* rhombohedral ZnScInO₄ (R3m), neutral In antisite on the Zn site (In_Zn), periodic cell with 49 atoms: DFT-PBEsol calculated widest gap near the Fermi level 1.759 eV, calculated gap between filled and empty levels 0.000 eV
* tetragonal SnBaF₄, Bi atom occupying a Sn lattice site (Bi_Sn), site fraction 1/4: SCAN calculated widest gap near the Fermi level 2.638 eV, calculated gap between filled and empty levels 0.000 eV
* monoclinic Hg₂BaSi₂Se₇ (Pc): HSE06@PBE calculated widest gap near the Fermi level 1.885 eV, calculated gap between filled and empty levels 1.885 eV
* Li4Zn4AsP3 (P-43m), Ag substituting for Zn, 1 in 8: BLYP+D3(BJ) calculated widest gap near the Fermi level 1.095 eV, calculated gap between filled and empty levels 0.000 eV
* rhombohedral KNO₃ (R3m), Ba atom occupying a K lattice site (Ba_K), site fraction 1/7: DFT-PBE (remark: doubtful: it relaxed to a cell whose proportions differ from the given one's by over 8%) calculated widest gap near the Fermi level 2.916 eV, calculated gap between filled and empty levels 0.000 eV
* cristobalite-type BPO₄ (I-4): vdW-DF-cx calculated widest gap near the Fermi level 7.644 eV, calculated gap between filled and empty levels 7.644 eV
* Al3NAs2 (I-4m2), Si substituting for As, 1 in 10: mBJ calculated widest gap near the Fermi level 0.283 eV, calculated gap between filled and empty levels 0.283 eV
* byströmite (MgSb₂O₆): DFT-PBEsol calculated widest gap near the Fermi level 1.272 eV, calculated gap between filled and empty levels 1.272 eV [measured: optical gap 4.3 eV (powder, optical)]
* trigonal Cd₃Mg₃SeTe₅ (P3m1), neutral Te vacancy defect (Vac_Te) (site 1 of 5), periodic cell with 36 atoms: rev-vdW-DF2 calculated widest gap near the Fermi level 0.849 eV, calculated gap between filled and empty levels 0.849 eV
* orthorhombic PbClI (Pnma), Te atom occupying a Cl lattice site (Te_Cl), site fraction 1/8: DFT-r2SCAN calculated widest gap near the Fermi level 2.159 eV, calculated gap between filled and empty levels 0.224 eV
* pyrochlore Ti₂La₂O₇ (Fd-3m), neutral interstitial Li atom (Liᵢ), periodic cell with 44 atoms: DFT-PBEsol (remark: doubtful: the moment doesn't fit the electron count, so bands are partly filled on this k-mesh) calculated widest gap near the Fermi level 3.089 eV, calculated gap between filled and empty levels 0.000 eV [measured: undoped Ti2La2O7 (monoclinic perovskite, P21): band gap 3.8 eV]
* Ba2BiTaO6 (R-3), Ag substituting for Ba, 1 in 6: DFT-HSE06 calculated widest gap near the Fermi level 3.000 eV, calculated gap between filled and empty levels 0.000 eV, net spin moment of the cell 0.998 μB, largest spin moment on one atom 0.082 μB [measured: Ba2BiTaO6 (R-3): band gap 3.2 eV (film, 40 nm, optical absorption)]
* trigonal ZnMgO₂ (P3m1), neutral Mg vacancy defect (Vac_Mg) (site 3 of 3), periodic cell with 36 atoms: DFT-PBE (remark: doubtful: the moment doesn't fit the electron count, so bands are partly filled on this k-mesh) calculated widest gap near the Fermi level 1.702 eV, calculated gap between filled and empty levels 0.000 eV [measured: Mg0.5Zn0.5O (alloy): band gap 4.5 eV (film, metastable solid solution)]
* Sc4InN5 (R-3m): DFT-r2SCAN calculated widest gap near the Fermi level 0.838 eV, calculated gap between filled and empty levels 0.838 eV
* rhombohedral GeSi₉ (R3m), neutral Ge antisite on the Si site (Ge_Si) (site 7 of 9), periodic cell with 40 atoms: GFN1-xTB (tight binding) calculated widest gap near the Fermi level 0.471 eV, calculated gap between filled and empty levels 0.471 eV
* cubic TiSrO₃, vanadium atom occupying a Ti lattice site, 25% V doping: revPBE calculated widest gap near the Fermi level 1.260 eV, calculated gap between filled and empty levels 0.000 eV [measured: undoped TiSrO3 (Pm-3m): band gap 3.2 eV (bulk)]
* rhombohedral ZrLi₂TeO₆ (R3): r2SCAN+rVV10 calculated widest gap near the Fermi level 3.698 eV, calculated gap between filled and empty levels 3.698 eV [measured: band gap 4.06 eV]
* TiSiO4 (I41md), V substituting for Ti, 16.7% V: DFT-PBE calculated widest gap near the Fermi level 0.680 eV, calculated gap between filled and empty levels 0.680 eV
* orthorhombic Si₂GeSn (Pmm2), +2% (001) epitaxial strain, {001} in tetragonal indexing: PBE0 calculated widest gap near the Fermi level 1.269 eV, calculated gap between filled and empty levels 1.269 eV
* 4H-SiC (P6₃mc), Ga atom occupying a Si lattice site (Ga_Si) (site 1 of 2), site fraction 1/16: GFN1-xTB (tight binding) calculated widest gap near the Fermi level 2.326 eV, calculated gap between filled and empty levels 0.000 eV [measured: undoped SiC (4H, P63mc): band gap 3.2 eV (300 K)]
* hexagonal SnSiC₂ (P6₃mc), neutral Si vacancy defect (Vac_Si), periodic cell with 32 atoms: DFT (LDA) (remark: doubtful: the cell, or its vacuum, may be too small for this result) calculated widest gap near the Fermi level 0.645 eV, calculated gap between filled and empty levels 0.645 eV
* rhombohedral NbTaLiNaO₆ (R3), Mg atom occupying a Li lattice site (Mg_Li), site fraction 1/4: DFT-PBEsol calculated widest gap near the Fermi level 2.881 eV, calculated gap between filled and empty levels 0.000 eV
* rhombohedral Ge₃Si (R-3m): HSE06@PBE calculated widest gap near the Fermi level 0.817 eV, calculated gap between filled and empty levels 0.817 eV
* α-SnS (Pnma): HSEsol calculated widest gap near the Fermi level 1.205 eV, calculated gap between filled and empty levels 1.205 eV [measured: band gap 1.1 eV (orthorhombic, approximate)]